DFT results

LaO2 [Amm2, orthorhombic] | DFT (r2SCAN) | lattice parameter a 4.305 Å | lattice parameter b 3.748 Å | cell parameter along the c axis 11.53 Å | calculated density 6.104 g cm⁻³ | avg. NN distance rNN 2.081 Å | minimum nearest-neighbour distance 1.494 Å
ZnCu2PdY4, (11-20) surface slab, about 7 Å thick ({110} on the underlying cubic axes) | rev-vdW-DF2 | work function Φ 3.5 eV
Al2PdLa2 [C2/m, monoclinic], (001)-oriented surface, 9.2 Å film | hybrid DFT (HSE06) (remark: doubtful: it includes the strain energy of another functional's geometry) | surface energy 1.0 J m⁻²
CuZn8 [I4/mmm], (100) surface, 8.0 Å film | rMS-RPBEl | work function Φ 4.1 eV
LaYSeS [R3m], (11-20) surface, 4.0 Å film | r²SCAN+SOC | density of electronic states g(E) within roughly 0.2 eV on either side of the Fermi level 0.905 states/eV per atom
inverse Heusler AlCoFe2 | DFT (PBEsol) | lattice parameter a 5.626 Å | calculated density 7.370 g cm⁻³ | avg. NN distance rNN 2.436 Å | minimum nearest-neighbour distance 2.436 Å
Sn3TiS8 [P-3m1, trigonal], N substituting for S (N_S) (site 3 of 4), 1 in 24 | rev-vdW-DF2 | substitution energy E_sub 2.8 eV
TaZr2Se6 [R-3, rhombohedral] | rVV10 (remark: without LO-TO splitting) | highest optical phonon frequency at Γ 247 cm^-1
YSI [Pmmn, orthorhombic], atomically thin sheet, 2 layers | r²SCAN+D3(BJ)-ATM+SOC | theoretical direct band gap 3.037 eV
Ag3Al [C2/c], (001) surface, 7.0 Å film | r²SCAN+D3(BJ) | work function Φ 4.6 eV
Ti3Ta2Nb2Ru7 [Pm], neutral Ti vacancy (site 3 of 3), 28-atom cell, from the pure elements | DFT (r2SCAN) | defect formation energy 3.2 eV
FeGe2 [I4/mcm, tetragonal], Os substituting for Fe (Os_Fe), 1 in 8 | DFT (PBEsol) | lattice parameter a 5.834 Å | cell parameter along the c axis 4.940 Å | mean dopant–neighbour distance over the 10 closest atoms 2.565 Å | ΔV/V (per-atom volumes) 2.207 %
LaCo2 [P6/mmm], Ce substituting for La, 1 in 8 | DFT (PBEsol) (remark: doubtful) | substitution energy E_sub 0.0 eV
IrBa3O6, (010) surface slab, about 12 Å thick (on the ordered crystal's own axes) | DFT (r2SCAN) (remark: not the ground state) | electron affinity χ 3.4 eV
Zr2La2O5Te2 [I4/mmm, tetragonal], neutral O vacancy defect (Vac_O) (4-fold site), 33-atom cell | DFT (r2SCAN) | maximum host-atom displacement 0.066 Å
Sr3Zn6Al3SiGe2 [C2] | DFT (r2SCAN) | calculated density 5.053 g cm⁻³ | avg. NN distance rNN 2.688 Å | lattice parameter a 5.988 Å | lattice parameter b 11.10 Å | cell parameter along the c axis 9.426 Å | conventional unit-cell parameter β 107.5 °
Sn2Mn [I4/mcm, tetragonal] | DFT (r2SCAN) | volume per atom 21 Å³ per atom [observed: volume 19.94 Å³/atom (157 K, diffraction)]
ThCr2Si2-type Co2SrSi2 | DFT (PBEsol) | density of electronic states g(E) within roughly 0.4 eV on either side of the Fermi level 0.548 states/eV per atom
Ni3B [I-42m] | DFT (PBEsol) | formation energy -0.3 eV atom⁻¹ [observed: Ni3B (orthorhombic, Pnma): formation enthalpy -88.9 kJ/mol, or -0.23 eV/atom (298 K)]
fergusonite NbYO4 [C2/c, monoclinic], Sr substituting for Nb (Sr_Nb), 1 in 4 | DFT (r2SCAN) | total spin moment per cell 3 μ_B | highest spin moment of any atom 0.593 μ_B
PbAgCs2BrCl5 [I4, tetragonal] | hybrid DFT (HSE06) | density of electronic states g(E) within roughly 0.4 eV on either side of the Fermi level 0.129 states/eV per atom | mixing enthalpy with respect to I4/m Cs2AgPbCl6 and I4/m Cs2AgPbBr6 2.503 meV atom⁻¹
MnB [Cmcm], Lu substituting for Mn, 25% Lu | hybrid DFT (HSE06) | density of electronic states g(E) within roughly 0.4 eV on either side of the Fermi level 0.268 states/eV per atom | spin polarization P close to the Fermi level -18.18 % | total spin moment per cell 11.46 μ_B | highest spin moment of any atom 4.044 μ_B
BaPd2Au [R-3m], (10-10) surface, 6.7 Å film | DFT (PBEsol) | surface energy 1.1 J m⁻²
Al2Ni2CoTi [Cmmm, orthorhombic], (010)-oriented surface, 18.6 Å film | DFT (r2SCAN) | theoretical band gap 0.0 eV